Calculated properties

When trigonal Mn2AsBr (No. 156) (P = 3 GPa) is calculated with rVV10, the atomic volume is 21.0 Å3/atom.
We ran PET-OMat-S (machine-learned potential) on monoclinic Co3Pd4Ni3 (No. 8) (uniaxial [100] strain of -0.8%) and found that its atomic volume is 12.8 Å3/atom.
We ran DFT-PBEsol on rhombohedral Ga4P3As (No. 166) and found that its atomic volume is 17.0 Å3/atom.
Measurements on InP (F-43m) find a volume of 25.41 Å³/atom (diffraction). When zinc-blende indium(III) phosphide is calculated with GFN1-xTB (tight binding), the atomic volume is 26.7 Å3/atom.
We ran PET-OMat-S (machine-learned potential) on rhombohedral Hf2Ti2CrC5 (No. 166) (+2% biaxial strain parallel to (0001)) and found that its atomic volume is 11.1 Å3/atom.
When tetragonal BaTiO2S (No. 123) is calculated with DFT-PBEsol, the atomic volume is 15.9 Å3/atom.
When cubic Sr2SnTiO6 (No. 225) is calculated with DFT-PBE, the atomic volume is 13.0 Å3/atom.
We ran r2SCAN+rVV10 on rhombohedral ScGaN2 (No. 166) and found that its atomic volume is 10.4 Å3/atom.
When CoNiGe2 (Pmc21) is calculated with DFT-PBEsol, the atomic volume is 12.9 Å3/atom.
When rhombohedral Li2BiNbO6 (No. 148) (P = 6 GPa) is calculated with PET-OMat-S (machine-learned potential), the atomic volume is 11.2 Å3/atom.
When trigonal Ti2NbCN2 (No. 156) is calculated with DFT-PBE, the atomic volume is 10.2 Å3/atom.
When monoclinic WMoO6 (No. 12) is calculated with SCAN, the atomic volume is 12.9 Å3/atom.
When Ni2In3 (P-3m1) at ambient pressure is measured, the volume is 17.65 Å³/atom (diffraction). We ran vdW-DF-C09 on monoclinic Ni2In3 (No. 12) (P = 0.5 GPa) and found that its atomic volume is 17.6 Å3/atom.
Experiment gives unstrained CuIr2S4 (Fd-3m) a volume of 17.05 Å³/atom (295 K, diffraction). We ran PET-OMAD-S (machine-learned potential) on thiospinel CuIr2S4 (-4.5% biaxial strain parallel to (001)) and found that its atomic volume is 15.9 Å3/atom.
We ran DFT-PBEsol on cubic Ti6Ni7Ga16 (No. 225) (P = 4.5 GPa) and found that its atomic volume is 13.4 Å3/atom.
We ran GFN1-xTB (tight binding) on hexagonal TiMoSe4 (No. 187) (remark: doubtful: it relaxed to a cell whose proportions differ from the given one's by over 8%) and found that its atomic volume is 19.8 Å3/atom.
When orthorhombic hafnium titanate (No. 59) (P = 5 GPa) is calculated with PET-MAD-S 1.6 (machine-learned potential), the atomic volume is 10.3 Å3/atom.
We ran PBE+D3(BJ) on monoclinic AsPS3 (No. 12) and found that its atomic volume is 19.5 Å3/atom.
We ran DFT-PBEsol on full-Heusler Co2MnGa and found that its atomic volume is 11.2 Å3/atom.
When Cu10Hg2Sb4S13 (I-42m) (-2% biaxial strain in the (001) plane) is calculated with DFT-PBEsol, the atomic volume is 19.2 Å3/atom.
When tetragonal EuBi3 (No. 123) (+0.75% biaxial strain parallel to (001)) is calculated with PET-OMat-S (machine-learned potential), the atomic volume is 31.8 Å3/atom.
We ran DFT-PBE on orthorhombic NbMn (No. 65) and found that its atomic volume is 14.6 Å3/atom.
Experiment gives CaCd2P2 (P-3m1) a volume of 22.28 Å³/atom (diffraction). We ran PBE+D3 on trigonal CaCd2P2 (No. 164) and found that its atomic volume is 21.9 Å3/atom.
We ran rev-vdW-DF2 on rhombohedral GeSb2SeTe3 (No. 160) and found that its atomic volume is 29.8 Å3/atom.